Calculations on fluorite-type cobalt disilicide (space group Fm-3m, no. 225) with PBE yield a lowest zone-center optical phonon frequency (negative if imaginary) of 324.0 cm-1.
With PBEsol, we obtain for wurtzite BeO (space group P63mc) a cell volume per atom of 7 A^3/atom. In the lab, it shows a volume of 6.90 Å³/atom (diffraction).
Calculations on WSi2Ru (space group Fm-3m, no. 225) with PBEsol yield a bulk elastic modulus of 254 GPa.
Calculations on Pt2CuAg (space group P4/mmm) with r2SCAN yield a mass per unit volume of 15.59 g cm⁻³, a mean nearest-neighbor separation of 2.733 Å, a lattice constant a of 3.865 Å, a c of 4.003 Å and a ⟨d⟩ from the Ag site to its 12 NNs of 2.766 Å.